NaIn(SeO3)2 (Pnma): calculated and measured properties

Volume
- calculated, r²SCAN: 14.54 Å³/atom
- lab: 14.25 Å³/atom (200 K, diffraction)